Simulation summary

- Cu₃Mo₂O₈(OH)₂ (space group P-1): r2SCAN+U calculated lowest direct bandgap 2.22 eV, calculated energy gap including spin-orbit interaction 2.19 eV
- VFeSi₂ (space group P2₁): r2SCAN, at 300 K with vibrations V(300 K) from r2SCAN with phonon contributions 12.40 A^3/atom
- Nb₃Pd (space group Pm-3n): DFT-r2SCAN width of the energy window where the principal components of Re ε differ in sign 0.00 eV, C* (CIE L*C*h) 2, CIELAB lightness 85.5, CIELAB red–green component -1, CIE b* -1, lowest principal plasma energy 3.01 eV
- BaNiO3 (space group P63cm), no spin: DFT-r2SCAN volumetric mass density 6.12 g cm⁻³, atomisation energy per atom 5.00 eV per atom
- MgMn₂Si₂ (space group I4/mmm): DFT-r2SCAN volumetric mass density 4.22 g cm⁻³, E_hull (compound itself excluded from the hull) 137 meV per atom, atomisation energy per atom 3.68 eV per atom, density of states at the Fermi level 0.40 per eV per atom
- Cs₄MgCl₆ (space group R-3c): the Bethe-Salpeter equation (on r2SCAN's bands) BSE binding energy of the lowest singlet exciton 0.938 eV, exciton singlet–triplet splitting 92.2 meV, oscillator strength f of the lowest-energy bright exciton, maximized over light polarization 4.4 per nm³, total oscillator strength per unit volume of the lowest-energy bright exciton 1.48 per nm³, energy difference ΔE between the first non-dark singlet state and the lowest singlet state 42 meV, energy of the first bright exciton relative to the lowest singlet exciton 42 meV
- CaGdPt₄ (space group F-43m): DFT-r2SCAN average volume per atom 19 A^3/atom
- TlSeS (space group C2), (10-1) surface: r2SCAN+rVV10 surface energy per unit area 0.3 J/m2
- Th₂CN (space group R-3m), (10-14) surface: DFT-r2SCAN surface energy per unit area 1.0 J/m2
- RuTeSe (space group P2₁3): Boltzmann equation in r2SCAN off-diagonal fraction κOD/κL at 300 K (BTE, r2SCAN) 1.05 %, ratio of κL in the most conductive direction to that in the least conductive at 300 K (Boltzmann transport, r²SCAN) 1.00, worst-direction phonon thermal conductivity kph at 300 K (Boltzmann transport, r2SCAN) 15.02 W/m-K, average frequency-normalised phonon linewidth at 300 K (Boltzmann transport, r2SCAN) 0.21 %, average κL at 300 K (BTE, r2SCAN) 15.02 W/m-K
- Ca3Ir4Ge4 (space group I-43m), (310) surface: DFT-r2SCAN (remark: perhaps lowered by a distortion) surface energy per unit area 1.4 J/m2
- α-ThNi₂P₂: DFT-r2SCAN ΔEf -1.1 eV per atom
- Ca4LaTe5 (space group I4/m): Meep, on r2SCAN+rVV10 wire-grid PER at 193 nm 23.8 dB, wire-grid transmittance T at λ = 193 nm 29 %
- ZrAuIn (space group F-43m): DFT-r2SCAN largest principal value of the lattice thermal conductivity tensor at 300 K calculated with the r²SCAN functional 12.75 W/m-K
- Ba₂LaTaO₆ (space group C2/m): r2SCAN with the gap of HSE06, with independent particles largest principal value of the long-wavelength refractive index n∞ 2.03, oscillator energy in the single-oscillator model of refractive index dispersion 9.3 eV
- BaAg₂GeS₄ (space group I-42m): r2SCAN+rVV10 average volume per atom 23 A^3/atom [experiment: volume 23.36 Å³/atom (diffraction)]
- PrMg2Rh (space group Cmcm): DFT-r2SCAN ΔEf -0.5 eV per atom
- Ba₂YGaTe₅ (space group Cmc2₁): DFT-r2SCAN compression modulus 30 GPa
- Ti₅Re₄Al (space group R-3m): DFT-r2SCAN compression modulus 211 GPa
- TlLa₄Te₃ (space group I4/mmm): r2SCAN+rVV10 compression modulus 57 GPa
- CaMg₂Sb₂ (space group P-3m1): a model fitted to full electron-phonon transport (PBEsol, on bands fitted to HSE06's, with spin-orbit coupling) maximum p-type power factor (direction-averaged, from a model fitted to full matrix elements) 6.6 μW/(cm K²)
- Cr3S4-type FeTi₂S₄: DFT-r2SCAN width of the energy window where the principal components of Re ε differ in sign 0.00 eV, C* (CIE L*C*h) 7, CIELAB lightness 61.2, CIELAB red–green component 7, CIE b* 0.0, lowest principal plasma energy 1.59 eV
- rhombohedral perovskite BiAlO₃: DFT-HSE06 calculated lowest direct bandgap 4.22 eV, calculated energy gap including spin-orbit interaction 3.82 eV, volumetric mass density 8.49 g cm⁻³, E_hull (compound itself excluded from the hull) 70 meV per atom [experiment: density 8.201 g/cm³ (perovskite, from unit-cell volume)]
- MgSn2O3 (space group Cmcm): r2SCAN+rVV10 ΔEf -1.9 eV per atom